At the WC level, the strontium titanium ruthenium oxide Sr2TiRuO6 (#124) shows a mean density of states in a window of roughly ±0.4 eV centred on E_F of 0.376 states/eV per atom.
According to WC, elemental silver has a mean density of states in a window of roughly ±0.4 eV centred on E_F of 0.271 states/eV per atom.
According to rev-vdW-DF2, the vanadium cobalt nickel silicide V2CoNiSi8 (#160) (+2% biaxial strain in the (0001) plane, other dimensions held) has a mean density of states in a window of roughly ±0.4 eV centred on E_F of 0.484 states/eV per atom, a strain energy per atom of 11.79 meV per atom and an average in-plane stress (tensile positive) of 6.236 GPa.
At the DFT (LDA) level, cobalt aluminide (#166) (spins alternating (0001) planes) shows a mean density of states in a window of roughly ±0.4 eV centred on E_F of 0.997 states/eV per atom and a highest spin moment of any atom of 0.610 μB.
According to WC, BaNi2GeAs (#12) (C2/m order with 56% unlike pairs) has a mean density of states in a window of roughly ±0.4 eV centred on E_F of 0.610 states/eV per atom.
According to rev-vdW-DF2, the niobium vanadium nitride NbVN2 (#187) has a mean density of states in a window of roughly ±0.4 eV centred on E_F of 0.171 states/eV per atom.
At the LAK level, MnSb (Cmcm) shows a mean density of states in a window of roughly ±0.4 eV centred on E_F of 0.445 states/eV per atom and a highest spin moment of any atom of 3.297 μB. When MnSb (P63/mmc) is measured, the ordered moment is 3.3 μB (powder, for Mn, 293 K, form factor extrapolated to H = 0, neutron diffraction).
At the DFT-PBE level, TaNbO4 (P21/c) (-0.5% biaxial strain in the (010) plane) shows a mean density of states in a window of roughly ±0.4 eV centred on E_F of 0.442 states/eV per atom, a strain energy per atom of 0.547 meV per atom and an average in-plane stress (tensile positive) of -1.245 GPa.
According to PBE+D3(BJ), WMo2ReS8 (P3m1) (-1% biaxial strain in the (0001) plane) has a mean density of states in a window of roughly ±0.4 eV centred on E_F of 0.245 states/eV per atom, a highest spin moment of any atom of 0.000 μB, a strain energy per atom of 2.450 meV per atom and an average in-plane stress (tensile positive) of -2.113 GPa.
At the GFN1-xTB (tight binding) level, TaNbW2Se8 (P-6m2) (-1% uniaxial strain along [11-20]) shows a mean density of states in a window of roughly ±0.4 eV centred on E_F of 0.527 states/eV per atom, a strain energy per atom of 0.701 meV per atom and a tension-positive uniaxial stress of -1.226 GPa.
According to DFT-PBE, the Pd-Pt-Ni compound PdPt2Ni9 (#123) has a mean density of states in a window of roughly ±0.4 eV centred on E_F of 1.512 states/eV per atom, a DOS spin polarization near E_F of -59.79 % and a highest spin moment of any atom of 0.741 μB.
At the SCAN level, TiNb3O8 (Immm) (at 4 GPa) shows a mean density of states in a window of roughly ±0.4 eV centred on E_F of 0.337 states/eV per atom.
According to LAK, the Y-Pd compound Y3Pd4 (#148) has a mean density of states in a window of roughly ±0.4 eV centred on E_F of 0.495 states/eV per atom.
According to optB88-vdW, Hf3Nb5C2N6 (#38) (+1% biaxial strain in the (001) plane) has a mean density of states in a window of roughly ±0.4 eV centred on E_F of 0.343 states/eV per atom.
According to DFT-r2SCAN, the cobalt nickel silicide Co2NiSi6 (#69) has a mean density of states in a window of roughly ±0.4 eV centred on E_F of 0.257 states/eV per atom.
According to DFT (LDA), the hafnium niobium carbide Hf5Nb3C8 (#123) (-0.75% biaxial strain in the (100) plane) has a mean density of states in a window of roughly ±0.4 eV centred on E_F of 0.247 states/eV per atom.
According to DFT (LDA), Nb7Co6 mu phase (+1.5% biaxial strain in the (0001) plane) has a mean density of states in a window of roughly ±0.4 eV centred on E_F of 1.133 states/eV per atom.
According to vdW-DF2, Pt3IrSi4 (Cm) (-0.5% uniaxial strain along [001]) has a mean density of states in a window of roughly ±0.4 eV centred on E_F of 0.231 states/eV per atom.
According to DFT-PBEsol, the indium gold aluminum antimonide In3Au2AlSb6 (#21) has a mean density of states in a window of roughly ±0.4 eV centred on E_F of 0.460 states/eV per atom.
According to r²SCAN+rVV10, the tantalum vanadium sulfide TaVS5 (#10) has a mean density of states in a window of roughly ±0.4 eV centred on E_F of 0.430 states/eV per atom.
At the DFT-PBEsol level, Ag2CuAl9 (P4/mmm) shows a mean density of states in a window of roughly ±0.4 eV centred on E_F of 0.364 states/eV per atom.
At the DFT-r2SCAN level, C14 NbFe2 shows a mean density of states in a window of roughly ±0.4 eV centred on E_F of 0.960 states/eV per atom, a DOS spin polarization near E_F of 24.42 % and a highest spin moment of any atom of 2.453 μB.
At the DFT-PBEsol level, ordered HgS0.125Te0.875 (#47) (on the lattice of Sn8STe7) shows a mean density of states in a window of roughly ±0.4 eV centred on E_F of 0.551 states/eV per atom.
At the DFT-PBE level, GeFe2O4 (#227) (at 12 GPa) shows a mean density of states in a window of roughly ±0.4 eV centred on E_F of 0.444 states/eV per atom, a DOS spin polarization near E_F of -99.18 % and a highest spin moment of any atom of 3.373 μB. In the lab, GeFe2O4 (Fd-3m) shows an ordered moment of 4.05 μB (for Fe, the largest amplitude of a modulated moment, at 1.8 K, by neutron diffraction, on a powder).